HSE06 run on silicon carbide in Pm-3n, no. 223 finished: calculated Eg^dir = 3.05 eV, D_calc = 2.66 g/cm3, decomposition energy ΔEd (compound minus competing phases) = 248 meV atom⁻¹; vs lab value: SiC (2H, P63mc): density = 3.214 g/cm³ (293 K); SiC (cubic, F-43m): smallest direct gap = 6.0 eV (300 K)
HSE06 run on orthorhombic germanium monosulfide finished: calculated Eg^dir = 1.70 eV; vs lab value: smallest direct gap = 1.6 eV (single crystal, room-temperature absorption)